cubic Ti4Ni7Ge6 (Im-3m) | DFT (PBEsol) | formation energy: -0.57 eV/atom
tetragonal Ba2GaTaO6 (P4/mmm), +2.4% (100) biaxial strain | DFT (PBE) (remark: without LO-TO splitting) | highest zone-center phonon: 647 cm-1
triclinic MgCdZn2O4 (P1) | PBE+D3(BJ) (remark: doubtful: it includes the strain energy of another functional's geometry) | formation energy: -1.59 eV/atom
monoclinic CdCrSi (C2) | DFT (PBE) (remark: doubtful) | magnetic moment: 0.20 μB/atom
Ta (Im-3m) | DFT (PBE) | volume: 18.3 Å³/atom [experimental value: volume = 18.01 Å³/atom (diffraction)]
tetragonal SnGe3 (P-4m2) | PET-OMAD-S (machine-learned potential) | lowest optical phonon at the zone centre (negative if imaginary): 54.02 cm⁻¹
monoclinic In4Al2N5P (Cm), +1.2% (001) biaxial strain | DFT (PBEsol) | volume: 15.3 Å³/atom
Ni6AuCu2Sn3 (Immm) | r2SCAN meta-GGA | density of states within about 0.4 eV of the Fermi level: 0.514 states/eV per atom
rock-salt ScN (Fm-3m) | WC | bulk modulus: 213 GPa [experimental value: bulk modulus = 221 GPa (powder, synchrotron XRD in a diamond anvil cell to 53.9 GPa)]
cubic MoNi2Al (Fm-3m) | PET-OMat-S (machine-learned potential) | volume: 12.9 Å³/atom
YSc3InN5 (Cm), +2.4% uniaxial strain along [010] | DFT (PBE) | electron effective mass: 0.40 m_e
hexagonal ScB3N4 (P-6m2) | rev-vdW-DF2 | formation energy: 0.11 eV/atom